SnO (Pmn21) / r²SCAN+rVV10 / cell volume per atom: 19.0 A^3/atom; vs experimental value: SnO (P4/nmm): volume = 18.13 Å³/atom (296 K, diffraction)
ReTe2 (P21/c) / r²SCAN+rVV10 / cell volume per atom: 23.0 A^3/atom
TaWN (P4/nmm) / optB86b-vdW / cell volume per atom: 12.4 A^3/atom
KLa3O2N2 (Cm) / r²SCAN+rVV10 / cell volume per atom: 18.4 A^3/atom
Ba2BiInO6 (Fm-3m) / r2SCAN / cell volume per atom: 15.2 A^3/atom
ScZr (Fd-3m) / r²SCAN+rVV10 / cell volume per atom: 23.5 A^3/atom
Rb2CaH4 (I4/mmm) / r2SCAN / cell volume per atom: 21.2 A^3/atom; vs experimental value: volume = 21.57 Å³/atom (diffraction)
Sc2Cd6SnC (R-3m) / PBEsol / cell volume per atom: 20.5 A^3/atom
YIr3B2 (P6/mmm) / r2SCAN / cell volume per atom: 13.4 A^3/atom; vs experimental value: YIr3B2 (C2/m): volume = 13.18 Å³/atom (diffraction)
calcite-type AlBO3 (R-3c) / r2SCAN / cell volume per atom: 7.9 A^3/atom; vs experimental value: volume = 7.91 Å³/atom (diffraction)
Pt2TiGa (P63/mmc) / r²SCAN+rVV10 / cell volume per atom: 15.8 A^3/atom
PdTeSe (P213) / r2SCAN / cell volume per atom: 22.6 A^3/atom
CaAuP (P63/mmc) / r2SCAN / cell volume per atom: 20.9 A^3/atom; vs experimental value: volume = 20.47 Å³/atom (diffraction)
ThCo2B2N (I4/mmm) / r2SCAN / cell volume per atom: 10.9 A^3/atom
ordered In0.5Al0.5Te (R3m) / HSE06+D3 / cell volume per atom: 31.4 A^3/atom
RaPt2O4 (I41/a) / r2SCAN / cell volume per atom: 15.5 A^3/atom